Computed values

Formula, Space group, System, experiment, Theory, Remark, Result
FePdNi, P-6m2, -, -, PBEsol, -, volume 12.3 Å³ per atom
La3Cu7Pd2, R-3m, -, -, optB88-vdW, -, density of states within about 0.4 eV of the Fermi level 0.589 states/eV per atom
PtAu4, Immm, -, -, r²SCAN, -, density 19.17 g/cm³; mean distance to the nearest neighbour 2.849 Å; lattice constant a 2.935 Å; lattice constant b 4.023 Å; lattice constant c 14.42 Å; mean distance from the Pt site to its 12 nearest neighbours 2.875 Å
La2Pd2Sn, P4/mbm, -, -, HSE06, -, density of states within about 0.2 eV of the Fermi level 0.442 states/eV per atom
AgGe2P3, Imm2, -, -, r²SCAN, -, density of states within about 0.2 eV of the Fermi level 0.073 states/eV per atom; shear modulus (Hill average) 39.20 GPa; Young's modulus (Hill average) 100.8 GPa; Poisson's ratio (Hill average) 0.286; longitudinal speed of sound in a polycrystal 5.341 km/s; transverse speed of sound in a polycrystal 2.925 km/s
normal spinel Mg2SnO4, -, -, -, LAK, -, formation energy -2.57 eV per atom
Co4Cu5, I4/mmm, -, -, LDA (VWN), -, density of states within about 0.2 eV of the Fermi level 0.877 states/eV per atom; spin polarisation near the Fermi level -62.18 %; largest spin moment on one atom 1.533 μB
Ti2Mo3, R-3m, -, -, r²SCAN, -, volume 15.7 Å³ per atom
HfFeAl5, P4/mmm, -, -, rMS-RPBEl, "doubtful: the average over energy may be far from the value at the Fermi level itself, and can even change the other way", density of states within about 0.2 eV of the Fermi level 0.394 states/eV per atom
ordered GaAs0.5P0.5, Pmc21, -, -, PBEsol, -, electron effective mass 0.15 electron masses
Ba3N, Cmme, -, -, LDA, doubtful: it includes the strain energy of another functional's geometry, formation energy -0.36 eV per atom
ScAuTe2, R-3m, in the unit cell of ScInTe2, -, r²SCAN, -, mean distance to the nearest neighbour 3.102 Å; mean distance from the Au site to its 6 nearest neighbours 3.254 Å
Ga3AuO6, P-1, -, -, r²SCAN, -, electron effective mass 1.44 electron masses
Kr, P63/mmc, at a pressure of 2 GPa, "Kr (P63/mmc): a = 4 Å (film, 26 K); Kr (fcc, Fm-3m) at ambient pressure: density 3000 kg/m³", HSE06+D3, -, lattice constant a 3.776 Å; lattice constant c 6.169 Å; density 3.653 g/cm³; mean distance to the nearest neighbour 3.776 Å; shortest distance from Kr to its first shell of neighbours 3.776 Å; longest distance from Kr to its first shell of neighbours 3.777 Å
SnGeSc4Se8, R3m, -, -, HSE06, -, onset of strong absorption (10 per μm) 1.503 eV; reflectance at 589 nm 37.19 %; refractive index at 589 nm 3.849; extinction coefficient at 589 nm 0.998; refractive index at 193 nm 1.389; extinction coefficient at 193 nm 2.219
PbSnHgSe3, Imm2, -, -, PBEsol, -, calculated band gap 0.00 eV
CaPbTl2Se2Br2, R3m, -, -, r²SCAN+rVV10, -, lattice constant a 4.286 Å; lattice constant c 47.85 Å; density 6.371 g/cm³; mean distance to the nearest neighbour 3.024 Å
Pt5Cu3, Cmmm, -, -, MACE-MPA-0 (machine-learned potential), -, bulk modulus 199 GPa
SrMg6Al2, P4/mmm, "+1.5% equibiaxial strain in (001), other strain components zero", -, HSE06, doubtful, density of states within about 0.2 eV of the Fermi level 0.311 states/eV per atom
NiCuSn, I4mm, at 8 GPa, -, r²SCAN, -, density of states within about 0.2 eV of the Fermi level 0.361 states/eV per atom; mean Fermi velocity 7.541 10⁵ m/s
Ga4Te2SeS, Pm, uniaxial strain ∥ [010]: +2%, -, mTASK, "doubtful: the cells may differ in a second way, such as a distortion that only some of them made, so their differences needn't come from the stated change", calculated smallest direct gap 1.341 eV
Ba4Pd4Li3AgZn4, R3m, -, -, PET-OMat-S (machine-learned potential), -, shear modulus (Hill average) 12.95 GPa; Young's modulus (Hill average) 34.63 GPa; elastic constant C11 67.21 GPa; elastic constant C12 36.13 GPa; elastic constant C13 18.91 GPa; elastic constant C33 47.97 GPa
PbSe, Pm-3m, -, -, LDA, -, mean Fermi velocity 5.282 10⁵ m/s
Tl2GaAl2N5, I-4m2, -, -, r²SCAN, -, volume 13.1 Å³ per atom